Compound & Space group & System & Functional & Result & experiment \\
\hline
La4Cu3Ge & Pmm2 & +0.8% biaxial strain in the (001) plane & PBEsol & unit-cell parameter a 4.181 Å; cell length b 4.326 Å; lattice parameter c 10.69 Å; ρ 7.031 g/cm³; mean distance to the closest neighbouring atom 2.798 Å; minimum distance from La to its nearest neighbors 3.006 Å & - \\
LaAlSi2 & P-3m1 & - & r²SCAN & unit-cell parameter a 4.171 Å; lattice parameter c 11.54 Å; ρ 4.243 g/cm³; mean distance to the closest neighbouring atom 2.644 Å & a = 4.196, c = 11.437 Å (diffraction) \\
2H-AlP & - & -1.6% (0001) biaxial strain & r²SCAN & unit-cell parameter a 3.800 Å; lattice parameter c 6.395 Å; ρ 2.407 g/cm³; mean distance to the closest neighbouring atom 2.344 Å; minimum distance from P to its nearest neighbors 2.344 Å; distance from P to its farthest first-shell neighbor 2.373 Å & unstrained AlP (cubic, F-43m): density 2.4 g/cm³ (300 K) \\
NiGaO3 & P63/mmc & -1% (11-20) biaxial strain & PBEsol & unit-cell parameter a 3.119 Å; lattice parameter c 11.48 Å; ρ 5.998 g/cm³; mean distance to the closest neighbouring atom 1.909 Å; minimum distance from O to its nearest neighbors 1.809 Å; distance from O to its farthest first-shell neighbor 2.018 Å & - \\
SiO2 & Ibam & at 6 GPa & HSE06+D3 & unit-cell parameter a 5.103 Å; cell length b 5.507 Å; lattice parameter c 4.670 Å; ρ 3.041 g/cm³; mean distance to the closest neighbouring atom 1.648 Å & SiO2 (phase not stated) at ambient pressure: density 2.65 g/cm³ (crystalline) \\
Mg3NSb & Pm-3m & - & r²SCAN & unit-cell parameter a 4.340 Å; ρ 4.240 g/cm³; mean distance to the closest neighbouring atom 2.350 Å; minimum distance from Sb to its nearest neighbors 3.069 Å; distance from Sb to its farthest first-shell neighbor 3.069 Å & - \\
NaAlSe2 & C2/c & +1.6% (001) biaxial strain & HSE06 & unit-cell parameter a 8.903 Å; cell length b 9.504 Å; lattice parameter c 6.214 Å; ρ 3.285 g/cm³; mean distance to the closest neighbouring atom 2.533 Å; minimum distance from Al to its nearest neighbors 2.399 Å & - \\
CdZn2S3 & I-4m2 & +0.75% (001) biaxial strain & r²SCAN & unit-cell parameter a 3.931 Å; lattice parameter c 16.68 Å; ρ 4.372 g/cm³; mean distance to the closest neighbouring atom 2.379 Å; minimum distance from Cd to its nearest neighbors 2.527 Å; distance from Cd to its farthest first-shell neighbor 2.527 Å & - \\
LaCoPoO6 & P312 & +4.5% (0001) biaxial strain & r²SCAN & unit-cell parameter a 5.424 Å; lattice parameter c 4.997 Å; ρ 6.558 g/cm³; mean distance to the closest neighbouring atom 2.012 Å; minimum distance from La to its nearest neighbors 2.471 Å; distance from La to its farthest first-shell neighbor 2.471 Å & - \\
ordered SiS0.5Se1.5 & Cm & - & r²SCAN+D3(BJ) & unit-cell parameter a 11.35 Å; cell length b 5.751 Å; lattice parameter c 5.803 Å; ρ 3.308 g/cm³; mean distance to the closest neighbouring atom 2.209 Å; interaxial angle β in the conventional cell 120.5 ° & - \\
La2SeF2Cl2 & R-3m & - & r²SCAN+D3(BJ) & unit-cell parameter a 4.193 Å; lattice parameter c 31.16 Å; ρ 4.889 g/cm³; mean distance to the closest neighbouring atom 2.687 Å; minimum distance from La to its nearest neighbors 2.421 Å; distance from La to its farthest first-shell neighbor 2.421 Å & - \\
ordered In0.5Ga0.5 & Fd-3m & - & r²SCAN & unit-cell parameter a 7.126 Å; ρ 6.775 g/cm³; mean distance to the closest neighbouring atom 3.086 Å & - \\
LuWO4 & P2/c & +1.6% biaxial strain in the (010) plane & r²SCAN & unit-cell parameter a 5.130 Å; cell length b 5.397 Å; lattice parameter c 5.224 Å; ρ 9.802 g/cm³; mean distance to the closest neighbouring atom 1.963 Å; minimum distance from Lu to its nearest neighbors 2.247 Å & - \\
Sc2RuNi & P4/mmm & - & r²SCAN & unit-cell parameter a 3.205 Å; lattice parameter c 6.235 Å; ρ 6.474 g/cm³; mean distance to the closest neighbouring atom 2.750 Å & - \\
Cs2SnBrCl3I2 & Fmm2 & +3% biaxial strain in the (100) plane & r²SCAN & unit-cell parameter a 10.12 Å; cell length b 11.63 Å; lattice parameter c 11.77 Å; ρ 3.953 g/cm³; mean distance to the closest neighbouring atom 2.887 Å; minimum distance from Cs to its nearest neighbors 3.868 Å & - \\
ordered AlP0.75Sb0.25 & Amm2 & under uniaxial strain of -1.2% in the [100] direction & r²SCAN & unit-cell parameter a 3.943 Å; cell length b 7.999 Å; lattice parameter c 11.36 Å; ρ 2.990 g/cm³; mean distance to the closest neighbouring atom 2.404 Å; minimum distance from P to its nearest neighbors 2.358 Å & - \\